Computed values

r2SCAN+rVV10 gives YNiIn2 in Cmcm a cell volume per atom of 20.3 Å³ per atom. Experiment gives it a volume of 20.52 Å³/atom (diffraction).
r2SCAN+rVV10 gives GdO(OH) (gadolinium oxyhydroxide) in R-3m, #166 a formation energy from the elements of -2.80 eV per atom.
DFT (r2SCAN) gives LiMn2Al in F-43m a net spin moment of 0.03 μB/atom.
DFT (r2SCAN) predicts that Ti2TaN3 in Immm has a compression modulus of 311 GPa.
DFT (PBE) gives GaZnRh4Co2 in R-3m, #166 a cell volume per atom of 13.4 Å³ per atom.
DFT (r2SCAN) gives Cr3KO2N2 in R-3m, #166 (remark: the magnetic order is undecided) a net spin moment of 0.38 μB/atom.
DFT (r2SCAN) gives Ta5Si3B in P6_3/mcm, #193 a mass per unit volume of 12.69 g/cm^3, an energy above the convex hull of competing phases of 10 meV atom⁻¹, a crystal binding energy relative to isolated atoms of 7.34 eV per atom and an electronic density of states at the Fermi level N(EF) of 0.39 per eV per atom.
r2SCAN+D4 gives La2AsI2 in P-3m1, #164 a reaction energy for release of solid iodine of 2.44 eV per I atom.